| formula | space group | case | method | remark | result | experimental value |
|---|---|---|---|---|---|---|
| C$_{12}$H$_{14}$N$_{4}$O$_{2}$ | P2$_{1}$/c | at 6 GPa | rVV10 | - | atomic volume 7 Å³/atom | C12H14N4O2 (P21/c) at ambient pressure: volume 9.33 Å³/atom (288 K, diffraction) |
| DyNb$_{2}$Al$_{4}$ | I4/mmm | - | DFT-PBEsol | - | magnetization M 0.7 μB/atom | - |
| CaAuMg$_{3}$ | I4mm | - | DFT-r2SCAN | - | D(E) averaged from about 0.2 eV below to about 0.2 eV above E$_{F}$ 0.539 states/eV per atom | - |
| BaCu$_{2}$InSe$_{3}$S | Cm | -1.5% uniaxial strain along [010] | DFT-r2SCAN | - | atomic volume 25 Å³/atom | - |
| C$_{2}$H$_{16}$Ga$_{9}$N | P2$_{1}$ | - | rVV10 | - | heat of formation 0.1 eV per atom | - |
| 1T-HfSe2 | P-3m1 | +1.12% shear strain between [11-20] and [1-100] | ωB97X | - | computed smallest valence-to-conduction band gap at the same k-point 6.436 eV | unstrained HfSe2 (1T, P-3m1): smallest direct gap 2.02 eV (reflectivity) |
| RhRu7 | Fm-3m | - | DFT-PBEsol | - | density ρ 12.59 g/cm3; average nearest-neighbor distance 2.664 Å; a-axis lattice constant 7.534 Å; mean bond length between the Ru site and its 12 nearest neighbours 2.664 Å | - |
| PtNb$_{2}$S$_{6}$ | P$\bar{1}$ | Cm order | r²SCAN+D3(BJ) | - | a-axis lattice constant 3.437 Å; lattice constant b 6.612 Å; unit cell dimension c 8.277 Å; density ρ 5.431 g/cm3; average nearest-neighbor distance 2.414 Å | - |
| Ti$_{4}$NiAg | P4/mmm | -1% biaxial strain in the (110) plane | PET-OMat-S (machine-learned potential) | - | atomic volume 16 Å³/atom | - |
| FeCu$_{2}$Al$_{4}$ | R3m | R3m order with 75% unlike pairs | DFT-r2SCAN | - | atomic volume 14 Å³/atom | - |
| boron monoselenide | P$\bar{3}$m1 | - | HSE06+D3(BJ) | - | computed smallest valence-to-conduction band gap at the same k-point 4.010 eV; median energy of optical excitations 7.242 eV | - |
| CuWSe$_{4}$ | P2/c | - | DFT-r2SCAN | - | atomic volume 21 Å³/atom | - |
| CaK$_{2}$Se$_{2}$ | P$\bar{3}$m1 | +1.6% biaxial strain in the (10-10) plane, other dimensions held | GLLB-SC | doubtful | directional harmonic mean hole mass ⟨1/m$_{h}$*⟩⁻¹ 3.179 m_0 | - |
| Zn$_{3}$Y$_{2}$O$_{6}$ | R3m | - | DFT-r2SCAN | - | heat of formation -2.5 eV per atom | - |
| RbKNaP | P6$_{3}$mc | - | rSCAN | - | computed smallest valence-to-conduction band gap at the same k-point 0.637 eV | - |
| ScGa$_{2}$ | Cmcm | - | DFT-HSE06 | - | computed bandgap 0.0 eV | - |